DFT results

PBEsol run on TaSnSe4, freestanding sheet, uniaxial ε = +1.5% along the shortest lattice translation finished: work function Φ = 5.30 eV
r2SCAN+rVV10 run on TiTaSi2 (P4/mmm, #123) finished: electronic density of states near the Fermi level (within about 0.2 eV) = 0.538 states/eV per atom, mean Fermi speed = 4.589 10⁵ m/s
LAK run on Pb2TiNbO6 (P4/mmm) finished: electronic density of states near the Fermi level (within about 0.2 eV) = 0.225 states/eV per atom, spin polarisation near the Fermi level = 38.81 %
PBEsol run on ordered ZnSn0.5Si0.5O3 (R3, #146) finished: formation energy = -1.88 eV/atom
MACE-MPA-0 (machine-learned potential) run on ordered AgIn0.5Al1.5 (Fmm2, #42) finished: cell volume per atom = 19.2 A^3/atom
PET-OMAD-S (machine-learned potential) run on half-Heusler NbCoSb, (001) biaxial strain, ε = +2.4% finished: lowest ω_opt(Γ) (< 0 if imaginary) = 165.9 1/cm
LDA run on GaNbTe4 (P2/m, #10) finished: electronic density of states near the Fermi level (within about 0.4 eV) = 0.528 states/eV per atom
rev-vdW-DF2 run on PbSe (Cmcm, #63), at a pressure of 2 GPa finished: unit cell dimension a = 4.216 angstrom, lattice parameter b = 11.69 angstrom, c = 4.437 angstrom, D_calc = 8.694 g cm⁻³, mean nearest-neighbour distance = 2.834 angstrom, minimum first-shell coordination distance d_min of Se = 2.834 angstrom [measured: PbSe (clausthalite, cubic, Fm-3m) at ambient pressure: density = 8.1 g/cm³ (single crystal)]
PBEsol run on ordered Sb0.5P0.5As2Ga2 (Cm, #8) (remark: doubtful: the gap is so narrow that the bands may be inverted) finished: directionally averaged hole effective mass (harmonic mean) = 0.531 m_e
PBEsol run on LiTaO3 (Cmcm) finished: static dielectric constant = 8.4 [measured: LiTaO3 (R3c): static permittivity = 45 (single crystal)]
PBE run on RuCoNi (I4mm, #107), keeping the FeCoNi lattice finished: magnetic moment = 0.51 μB/atom
MACE-MPA-0 (machine-learned potential) run on Ni2AuSb (Fm-3m, #225) (remark: without LO-TO splitting) finished: top zone-centre optical mode = 138 1/cm
MACE-MPA-0 (machine-learned potential) run on In2GaSb2P (Imm2, #44) finished: G_VRH = 21.37 GPa, Young's modulus (Voigt–Reuss–Hill average) = 55.94 GPa, Poisson's ratio (Voigt–Reuss–Hill average) = 0.309, Vickers hardness HV from an empirical formula = 3.227 GPa, longitudinal sound speed in the polycrystalline material = 3.853 km s⁻¹, S-wave velocity of the polycrystalline material = 2.026 km s⁻¹
HSEsol run on ordered Sc0.25Ga0.5Al0.25N (Pm, #6) finished: computed electronic band gap = 3.76 eV
rVV10 run on GaN (P-6m2, #187) finished: cell volume per atom = 14.3 A^3/atom [measured: GaN (P63mc): volume = 11.52 Å³/atom (diffraction)]
PBEsol run on L10 CoPt (P4/mmm) (remark: without LO-TO splitting) finished: top zone-centre optical mode = 225 1/cm